Simulation summary

rev-vdW-DF2 predicts that monoclinic CrFeBr4 [Cm, #8] has an atomic volume of 25 Å3/atom.
Measurements on WSe2 (P63/mmc) at ambient pressure find a volume of 20.26 Å³/atom (diffraction). GFN1-xTB (tight binding) predicts that 2H-tungsten diselenide (6 GPa) has an atomic volume of 17 Å3/atom.
PBEsol gives orthorhombic TaNbAsP [Imm2, #44] (uniaxial [100] strain of +3%) an atomic volume of 17 Å3/atom.
Measurements on CoO (Fm-3m) find a volume of 9.68 Å³/atom (diffraction). MACE-MPA-0 (machine-learned potential) predicts that tetragonal cobalt monoxide (CoO) [P4_2/mmc, #131] has an atomic volume of 12 Å3/atom.
SevenNet-0+D3(BJ) (machine-learned potential) predicts that tetragonal Sr2TiZrO6 [I4/m, #87] has an atomic volume of 13 Å3/atom.
When unstrained SiC (P63mc) is measured, the volume is 10.34 Å³/atom (diffraction). GFN1-xTB (tight binding) gives 2H-SiC [P63mc] (-0.5% uniaxial strain along [0001]) an atomic volume of 11 Å3/atom.
Experimentally, InN (P63mc) has a volume of 15.39 Å³/atom (diffraction). r2SCAN predicts that cubic indium(III) nitride has an atomic volume of 16 Å3/atom.
rigid-ion Morse (force field) predicts that tetragonal Ba2ZrSnO6 [P4/mmm, #123] (uniaxial [001] strain of +1.5%) has an atomic volume of 15 Å3/atom.
PBEsol gives tetragonal LaGaAs [I-4m2, #119] an atomic volume of 23 Å3/atom.
PBE gives hexagonal KPb2PI2 [P-6m2, #187] (2 GPa) an atomic volume of 34 Å3/atom.
MACE-MPA-0 (machine-learned potential) predicts that TiTaO4 [I-4m2] (-2% uniaxial strain along [100]) has an atomic volume of 13 Å3/atom.
PET-OMAD-S (machine-learned potential) predicts that monoclinic Pt4SiGe3 [Pm, #6] has an atomic volume of 16 Å3/atom.